We ran GGA-PBE on CdMnTe2 (R3m) (-2.25% [11-20] uniaxial strain, lateral dimensions fixed) (remark: not the ground state) and found that its largest spin moment on one atom is 4.289 μB, its energy relative to the unstrained cell is 3.254 meV/atom and its uniaxial stress, positive in tension is -1.341 GPa.
We ran GGA-PBE on BeLaMn12 (Fm-3c) and found that its largest spin moment on one atom is 0.000 μB.
When Li3Fe3PtO8 (R-3m) is calculated with rSCAN (remark: not the ground state), the largest spin moment on one atom is 4.082 μB.
When Cr2O3 (R-3c) (+2% biaxial strain in the (10-10) plane) is calculated with r²SCAN+rVV10, the largest spin moment on one atom is 2.806 μB. Experimentally, unstrained Cr2O3 (R-3c) has an ordered moment of 2.48 μB (for Cr, spherical neutron polarimetry).
We ran GGA-PBE on Hf3VO8 (Cmmm) and found that its largest spin moment on one atom is 1.229 μB.
When Eu2CdSi3 (Fddd) is calculated with PBE+U, the largest spin moment on one atom is 6.750 μB.
When MnPS3 (C2/m) is calculated with DFT-LDA, the largest spin moment on one atom is 3.850 μB. When MnPS3 (C2/m) is measured, the ordered moment is 4.43 μB (monoclinic layered, antiferromagnetic, for Mn, neutron powder diffraction).
When Mn5Se8 (C2/m) is calculated with GGA-PBEsol (remark: doubtful), the largest spin moment on one atom is 2.691 μB.
We ran PBE+U on V2Cr2O5F7 (C2) and found that its largest spin moment on one atom is 2.700 μB.
When CsCoSn3O8 (Cm) is calculated with r²SCAN, the largest spin moment on one atom is 3.070 μB.
We ran PBE+U on brownmillerite Sr2MnGaO5 and found that its largest spin moment on one atom is 3.900 μB. Experiment gives it an ordered moment of 3.16 μB (for Mn, neutron powder diffraction).
We ran GGA-PBE on Cs4LiFeBr8 (P4/mmm) and found that its largest spin moment on one atom is 2.606 μB.
We ran r²SCAN on Tl4MnBiF9 (Pmc21) and found that its largest spin moment on one atom is 4.610 μB.
When Nb4FeP (P4/mcc) is calculated with GGA-PBE, the largest spin moment on one atom is 0.000 μB.
We ran GGA-PBE on V3InO6 (R3) (lattice parameters set to V3GaO6 values) and found that its largest spin moment on one atom is 1.192 μB.
When CdCl2-type CoCl2 ([11-20] axis strained uniaxially by +1.6%) is calculated with rVV10, the largest spin moment on one atom is 2.505 μB, the energy relative to the unstrained cell is 0.881 meV/atom and the uniaxial stress, positive in tension is 0.842 GPa. Measurements on unstrained CoCl2 (rhombohedral, R-3m) find an ordered moment of 3.1 μB (for Co, neutron diffraction).
When Ca2TiVO6 (P-1) is calculated with r²SCAN, the largest spin moment on one atom is 0.930 μB.
When Mg2FeCuSb2 (Pnma) is calculated with GGA-PBE, the largest spin moment on one atom is 2.150 μB.
When BiFeO3 (R3m) is calculated with PBE+U, the largest spin moment on one atom is 4.161 μB. When BiFeO3 (R3c) is measured, the ordered moment is 3.8 μB (for Fe, approximate).
When MnCoOS (Cm) ([010] axis strained uniaxially by +2%) is calculated with TPSS, the largest spin moment on one atom is 3.773 μB.
When perovskite TiFeO3 (Pnma) is calculated with GGA-PBE, the largest spin moment on one atom is 3.583 μB. Measurements on TiFeO3 (ilmenite, R-3) find an ordered moment of 4 μB (for Fe).
When K3CrF7 (P4/mbm) (AFM stacking of FM (100) layers) is calculated with vdW-DF2, the largest spin moment on one atom is 1.816 μB and the energy relative to the ferromagnetic start is -0.24 meV per Cr atom.
We ran HSE on ZrMoTi2O8 (C222) and found that its largest spin moment on one atom is 1.581 μB.
When Fe4Zr2Ge5 (Ibam) is calculated with GGA-PBE, the largest spin moment on one atom is 2.170 μB.
When Eu2Sc2O5 (Ima2) is calculated with PBE+U, the largest spin moment on one atom is 6.720 μB.
When BaMnSb2 (I4/mmm) ([110] axis strained uniaxially by +0.5%) is calculated with GGA-PBEsol, the largest spin moment on one atom is 3.626 μB, the energy relative to the unstrained cell is 0.160 meV/atom and the uniaxial stress, positive in tension is 0.356 GPa. Experiment gives BaMnSb2 (I4/mmm) an ordered moment of 3.95 μB (for Mn, at 4 K, by neutron diffraction, on a single crystal).
We ran SCAN on Ce2AsO2 (I4/mmm) and found that its largest spin moment on one atom is 0.534 μB.
We ran PBE+U on Mn3Pd4O6F6 (I-43m) and found that its largest spin moment on one atom is 4.030 μB.
When spinel MnCr2O4 is calculated with DFT-LDA, the largest spin moment on one atom is 4.238 μB.
We ran DFT-LDA on La4Al3FeO12 (Im-3m) (+1.2% biaxial strain parallel to (001)) and found that its largest spin moment on one atom is 4.060 μB.
We ran LDA+U on α-FeSO4 (Cmcm) (+2.4% [100] uniaxial strain, lateral dimensions fixed) and found that its largest spin moment on one atom is 3.798 μB. Experimentally, unstrained FeSO4 (orthorhombic, Cmcm) has an ordered moment of 4.1 μB (for Fe, 4.2 K).
When SrRh3Co3As4 (P-6m2) is calculated with GGA-PBE, the largest spin moment on one atom is 0.270 μB.